DFT results

In experiments on GaTe (C2/m), the formation enthalpy is -78 kJ/mol (298 K, calorimetry). hexagonal GaTe in P6₃/mmc, no. 194 was studied in vdW-DF-cx (remark: doubtful: it includes the strain energy of another functional's geometry), where its energy of formation equals -0.30 eV/atom. When Cs2O (R-3m) is measured, the formation enthalpy is -346 kJ/mol (hexagonal, 298 K). anti-CdCl2-type Cs₂O in R-3m, no. 166 was studied in r2SCAN+D4 (remark: doubtful: it includes the strain energy of another functional's geometry), where its energy of formation equals -1.16 eV/atom. Within PET-OMat-S (machine-learned potential), GaAgAuCo in P4mm, no. 99 is found to have an energy of formation of 0.00 eV/atom. YCuAs2 in P4/nmm was studied in vdW-DF (remark: doubtful: it includes the strain energy of another functional's geometry), where its energy of formation equals -0.73 eV/atom. Within PBE, post-perovskite IrCaO₃ is found to have an energy of formation of -1.68 eV/atom. Within revTPSS, ordered W₀.₅Mo₀.₅TeSe in Pm, no. 6 (remark: doubtful: it includes the strain energy of another functional's geometry) is found to have an energy of formation of -0.41 eV/atom. Within PET-OMat-S (machine-learned potential), NiPtGe₂ in Pmn2₁, no. 31 is found to have an energy of formation of -0.36 eV/atom. A free-standing 2D crystal of FeS in P4/nmm, no. 129 (1 monolayer) was studied in SevenNet-l3i5 (machine-learned potential) (remark: doubtful: it includes the strain energy of another functional's geometry), where its energy of formation equals -0.57 eV/atom. Within PBE, Ru₃LaGeSi in P-6c2, no. 188 (remark: doubtful: it includes the strain energy of another functional's geometry) is found to have an energy of formation of -0.51 eV/atom. Within PBEsol, ordered HfSnSe₀.₅S₃.₅ in P1, no. 1 is found to have an energy of formation of -0.87 eV/atom. ordered Cs₀.₅Rb₀.₅SrCl₃ in Amm2, no. 38 was studied in PET-MAD-S 1.6 (machine-learned potential), where its energy of formation equals -2.64 eV/atom. Within PBEsol, Nb₂AlScO₈ in C222, no. 21 is found to have an energy of formation of -3.01 eV/atom. K₂Na₂H₃Cl in I4/mmm, no. 139 was studied in MACE-MPA-0 (machine-learned potential), where its energy of formation equals -0.60 eV/atom. Within rSCAN, Sn₃HfO₈ in P2/m, no. 10 (remark: doubtful: it includes the strain energy of another functional's geometry) is found to have an energy of formation of -2.41 eV/atom. Experimentally, IrSi (Pnma) has a formation enthalpy of -0.6612 eV/atom (powder, high-temperature mixing calorimetry). IrSi in P2₁3, no. 198 was studied in PBE (remark: doubtful: it includes the strain energy of another functional's geometry), where its energy of formation equals -0.55 eV/atom. Within PBE, Pt₂Pd₃Sr in Cmmm, no. 65 is found to have an energy of formation of -0.47 eV/atom. Within MACE-MPA-0 (machine-learned potential), InYSiGeO₇ in P1, no. 1 is found to have an energy of formation of -2.58 eV/atom. AgNaCs₂F₆ in I4/mmm, no. 139 was studied in PBE, where its energy of formation equals -2.12 eV/atom. A sheet of CdSnS3 in R3m (1 layer) was studied in LDA (remark: doubtful: it includes the strain energy of another functional's geometry), where its energy of formation equals -0.35 eV/atom. Experimentally, WS2 (P63/mmc) has a formation enthalpy of -259.4 kJ/mol (thermochemical tables). rhombohedral WS₂ was studied in LDA (remark: doubtful: it includes the strain energy of another functional's geometry), where its energy of formation equals -1.02 eV/atom. Within PET-MAD-S 1.6 (machine-learned potential), ordered MgS₀.₅Te₀.₅ in Pmn2₁, no. 31 is found to have an energy of formation of -1.33 eV/atom. SrCaHfZrO6 in I-4 was studied in PBE, where its energy of formation equals -3.33 eV/atom. Within PBE+D3(BJ), ReMoS₂Se₂ in P2₁/m, no. 11 is found to have an energy of formation of -0.56 eV/atom. Within PBEsol, ordered Ba₀.₅Sr₁.₅HgBi₂ in Cm, no. 8 is found to have an energy of formation of -0.71 eV/atom. Sc₄YN₅ in Immm, no. 71 was studied in PBE, where its energy of formation equals -1.84 eV/atom. Nb₅Te₄ in I4/m, no. 87 was studied in PET-OMat-S (machine-learned potential), where its energy of formation equals -0.37 eV/atom. ordered Mg₀.₂₅Cd₀.₅Hg₀.₂₅Se in Pmm2, no. 25 was studied in MACE-MPA-0 (machine-learned potential), where its energy of formation equals -0.68 eV/atom. Within MS2, GaScO₃ in R32, no. 155 (remark: doubtful: it includes the strain energy of another functional's geometry) is found to have an energy of formation of -2.82 eV/atom. Within PBEsol, zinc-blende Si₀.₅Sn₀.₅ is found to have an energy of formation of 0.14 eV/atom. ordered Ta₀.₅Nb₀.₅As in Cm, no. 8 was studied in PBEsol, where its energy of formation equals -0.67 eV/atom. Cd₂SiO₄ in Imma, no. 74 was studied in PBEsol, where its energy of formation equals -1.71 eV/atom. Within PBE, K2TaNbO6 in R3m is found to have an energy of formation of -2.69 eV/atom.